DFT results

## iseite (Mn2Mo3O8)
B3LYP results
energy of formation: -2.1 eV/atom

## orthorhombic bismuth oxyiodate (Pca21)
r²SCAN+D4 results
lattice constant a: 5.633 Å
lattice constant b: 11.053 Å
lattice constant c: 5.714 Å
lab value: a = 5.658, b = 11.039, c = 5.748 Å (296 K, diffraction, on the paper's own axes)

## cubic niobium carbide
PBE results
TO phonon at Γ: 517 cm⁻¹
lab value: zone-centre TO phonon 17 THz (zone-centre optical mode, TO and LO not distinguished)

## nickel orthosilicate spinel
MS2 results
lattice constant a: 8.034 Å
lab value: a = 8.044 Å (single crystal, 296 K, single-crystal X-ray diffraction at 23 C)

## tetragonal BaMn2P2 (I4/mmm)
vdW-DF-cx results
net moment: 0.6 μB/atom

## garnet-type Co3Al2Si3O12
vdW-DF-cx results
elastic constant C33: 300 GPa
elastic constant C44: 85.4 GPa
elastic constant C66: 85.4 GPa

## cubic silver phosphate
r²SCAN+rVV10 results
volume: 13 Å³/atom
lab value: volume 13.68 Å³/atom (diffraction)

## RbY(TeO3)2 (Pnma)
rev-vdW-DF2 results
calculated band gap: 2.9 eV

## hcp magnesium
PET-OMAD, Reuss's bound at 300 K, on a structure that the potential relaxed and DFT didn't results
bulk modulus: 32 GPa
lab value: bulk modulus 35.4 GPa (isothermal)

## scheelite-type lithium gadolinium fluoride
PBE+D3 results
electronic permittivity: 2.44

## orthorhombic CuSe3Br (Pmna)
OFR2, Reuss's bound, as under hydrostatic pressure results
bulk modulus: 15 GPa

## antifluorite diberyllium boride (Fm-3m)
HSEsol results
volume: 8 Å³/atom
lab value: volume 8.49 Å³/atom (diffraction)

## orthorhombic Ba3Gd2P4S16 (Pbcn)
HSEsol results
energy of formation: -1.4 eV/atom

## nantokite (copper(I) chloride)
B3LYP results
remark: of the electrons alone, at long wavelengths
refractive index: 1.89
birefringence: 0.000
lab value: refractive index 1.996 (single crystal, at 535 nm, 298 K)

## Ir3Ge7-type molybdenum antimonide
PBE results
lattice constant a: 9.662 Å
lab value: a = 9.568 Å (polycrystal, diffraction)

## cubic sodium chlorate
PBEsol results
electronic permittivity: 2.42
lab value: electronic permittivity 2.26 (square of refractive index, labelled sodium D line)

## orthorhombic Ba2GdInSe5 (Cmc21), on the r2SCAN+rVV10 structure
LC-ωPBE results
calculated band gap: 6.6 eV
lab value: band gap 2.24 eV (diffuse reflectance)

## ZnWO4 (P2/c)
PBEsol results
remark: of the electrons alone, at long wavelengths
refractive index: 2.33
birefringence: 0.166
lab value: refractive index 2.19 (single crystal, at 633 nm)

## tetragonal CZTS (I-4)
r²SCAN+D4 results
volume: 20 Å³/atom
lab value: volume 20.02 Å³/atom (293 K, diffraction)

## monoclinic KEuGeS4 (P21)
r²SCAN+D4 results
calculated band gap: 0.0 eV
lab value: band gap 1.71 eV

## hcp ruthenium
PBE results
elastic constant C33: 642 GPa
elastic constant C44: 186 GPa
elastic constant C66: 193 GPa
lab value: C33 624 GPa (hcp, 300 K), C44 181 GPa (hcp, 300 K), C66 187.5 GPa (hcp, 300 K)

## cesium bismuth bromide perovskite, on the r2SCAN+rVV10 structure
evGW0 results
calculated band gap: 4.3 eV
lab value: optical gap 2.6 eV (trigonal layered perovskite derivative, powder, UV-vis diffuse reflectance)

## Ba2YCu4O8 (Cmmm)
PBEsol results
volume: 13 Å³/atom
lab value: volume 13.49 Å³/atom (295 K, diffraction)

## phenacite-type lithium molybdate
rev-vdW-DF2 results
lattice constant a: 14.380 Å
lattice constant c: 9.599 Å
lab value: a = 14.338, c = 9.588 Å

## Bi2O2Se (I4/mmm), on the r2SCAN structure
HISS results
calculated band gap: 1.4 eV

## InVO4 (Cmcm)
r²SCAN+D4 results
lattice constant a: 5.741 Å
lattice constant b: 8.469 Å
lattice constant c: 6.621 Å
lab value: a = 5.733, b = 8.501, c = 6.559 Å (powder XRD, on the paper's own axes)

## 2MC-Sb5O7I
optB88-vdW results
calculated band gap: 2.5 eV
lab value: optical gap 3.3 eV (2MC, single crystal, 298 K, optical absorption edge)

## B3 beryllium selenide
r²SCAN0 results
calculated band gap: 4.4 eV
lab value: band gap 4.3 eV (adamantine, 300 K)

## hexagonal ZrIrSn (P-62c)
revPBE results
volume: 20 Å³/atom
lab value: ZrIrSn (P-62m): volume 18.88 Å³/atom (diffraction)

## NiSO4·H2O (C2/c)
LDA results
bulk modulus: 83 GPa
lab value: bulk modulus 60 GPa (monoclinic kieserite type (alpha), high-pressure crystallography)

## cubic thallium vanadium sulfide (I-43m), on the r2SCAN+rVV10 structure
G0W0 from r²SCAN, plus r²SCAN's shift by spin-orbit coupling results
calculated band gap: 2.9 eV
lab value: band gap 1.8 eV

## cubic AuIn2 (Fm-3m)
r²SCAN+D3 results
volume: 23 Å³/atom
lab value: volume 22.91 Å³/atom (diffraction)